As measured, LaFe4P12 (Im-3) has a bulk modulus of 150 GPa (powder, high-pressure synchrotron XRD). DFT-r2SCAN predicts that filled skutterudite LaFe4P12 has a bulk elastic modulus of 164 GPa.
DFT-r2SCAN predicts that trigonal BiCo2O6 (P-31m) has a bulk elastic modulus of 127 GPa.
r2SCAN+U+rVV10 predicts that σ-Ni2P2O7 (P21/c) has a bulk elastic modulus of 141 GPa.
r2SCAN+rVV10 gives orthorhombic MgCoNi (Amm2) a bulk elastic modulus of 131 GPa.
r2SCAN+rVV10 predicts that tetragonal Tl2HgGeTe4 (I-42m) has a bulk elastic modulus of 27 GPa.
Experiment gives ZnCr2O4 (Fd-3m) a bulk modulus of 183.1 GPa (spinel). DFT-r2SCAN gives zincochromite (zinc chromite) a bulk elastic modulus of 200 GPa.
DFT-r2SCAN gives orthorhombic MgSiAsP (I212121) a bulk elastic modulus of 72 GPa.
DFT-r2SCAN predicts that TmVO3 (Pnma) has a bulk elastic modulus of 206 GPa.